PBEsol gives NaTlGeF6 (F-43m, #216) a shear modulus (Hill average) of 15.19 GPa, a Young's modulus (Hill average) of 39.98 GPa, an elastic constant C11 of 61.31 GPa, an elastic constant C12 of 23.67 GPa and an elastic constant C44 of 13.16 GPa.
MACE-MPA-0 (machine-learned potential) gives TiW2Al5 (P4/mmm) a shear modulus (Hill average) of 41.61 GPa, a Young's modulus (Hill average) of 115.1 GPa, an elastic constant C11 of 186.8 GPa, an elastic constant C12 of 185.0 GPa, an elastic constant C13 of 114.8 GPa and an elastic constant C33 of 268.9 GPa.
MACE-MPA-0 (machine-learned potential) gives NbCr2B4 (Immm, #71) a shear modulus (Hill average) of 197.9 GPa, a Young's modulus (Hill average) of 486.8 GPa, a Poisson's ratio (Hill average) of 0.230, a longitudinal speed of sound in a polycrystal of 9.359 km/s, a transverse speed of sound in a polycrystal of 5.544 km/s and an elastic Debye temperature of 884.0 K.
MACE-MPA-0 (machine-learned potential) predicts that antiperovskite Co4N has a shear modulus (Hill average) of 106.9 GPa, a Young's modulus (Hill average) of 274.4 GPa, an elastic constant C11 of 376.4 GPa, an elastic constant C12 of 128.2 GPa, an elastic constant C44 of 96.80 GPa and a Poisson's ratio (Hill average) of 0.283.
N12 predicts that rock-salt BaO has a shear modulus (Hill average) of 37.11 GPa, a Young's modulus (Hill average) of 95.57 GPa, an elastic constant C11 of 124.9 GPa, an elastic constant C12 of 50.04 GPa and an elastic constant C44 of 36.90 GPa. As measured, it has a shear modulus of 35.55 GPa (rock salt, single crystal, 298 K, Hill average from single-crystal constants, ultrasonic pulse), a C11 of 126 GPa, a C12 of 48.1 GPa (single crystal, 293 K, ultrasonic) and a C44 of 34 GPa (single crystal, single-crystal ultrasonics).
SevenNet-0 (machine-learned potential) predicts that ZrW2 (P63/mmc) (on the lattice of TiW2) has a shear modulus (Hill average) of 46.11 GPa, a Young's modulus (Hill average) of 131.2 GPa, an elastic constant C11 of 349.5 GPa, an elastic constant C12 of 253.1 GPa, an elastic constant C13 of 246.7 GPa and an elastic constant C33 of 355.4 GPa.
PBEsol predicts that MgTiN2 (P3m1, #156) has a shear modulus (Hill average) of 32.88 GPa, a Young's modulus (Hill average) of 93.21 GPa, an elastic constant C11 of 311.8 GPa, an elastic constant C12 of 172.4 GPa and an elastic constant C13 of 78.78 GPa.
CHGNet 0.3.0 (machine-learned potential) gives YI3O9 (P21/c, #14) a shear modulus (Hill average) of 12.50 GPa, a Young's modulus (Hill average) of 29.82 GPa, a Poisson's ratio (Hill average) of 0.193, a longitudinal speed of sound in a polycrystal of 2.598 km/s, a transverse speed of sound in a polycrystal of 1.602 km/s and an elastic Debye temperature of 208.4 K.